First-principles data

With r2SCAN, we obtain for a neutral Sb-on-S antisite defect in Pd3Sb2S2 (space group I2_13, cubic) (periodic cell with 28 atoms) a largest host-atom relaxation distance of 0.158 Å.

Calculations on Co on the Ge site in CaIrO3-type MgGeO3 (1 out of 6) with DD-r²SCANH yield a theoretical width of the largest electronic gap close to EF of 4.149 eV, a theoretical energy gap between occupied and unoccupied states of 4.149 eV, a total magnetization of the cell of 1 μ_B and a largest single-site spin moment (m_max) of 1.109 μ_B. Measurements on undoped MgGeO3 (Pbca) find an optical gap of 5.68 eV (polycrystal, 295 K, diffuse reflectance).

With HSE06, we obtain for the (10-10) surface of MgRh3In2 (space group P-3m1) (11.6 Å film) (remark: doubtful: it includes the strain energy of another functional's geometry) a surface energy γ of 1.9 J m-2.

Calculations on a (0001)-oriented film of Li (around 15 angstroms thick, outermost lithium swapped out for magnesium) with PBEsol yield a work function Φ of 3.9 eV.

Calculations on Sr5Ga2Sb (space group Fmmm, orthorhombic) with MS-B86bl yield a density of electronic states g(E) within roughly 0.4 eV on either side of the Fermi level of 0.822 states/eV per atom.

Calculations on Mo2Ru3Ni (space group P-6m2, hexagonal) with optPBE-vdW yield a theoretical band gap Eg of 0.0 eV.

With HSE06, we obtain for a neutral Si vacancy (site 1 of 2) in Mg2Si (space group P-62m) (54-atom cell) a density of electronic states g(E) within roughly 0.4 eV on either side of the Fermi level of 0.169 states/eV per atom.

With r2SCAN, we obtain for a neutral vacancy on the Ge sublattice in Yb2SnGe2 (space group P4/mbm, tetragonal) (30-atom supercell, referenced to the pure elements) a formation energy E_f of 1.0 eV.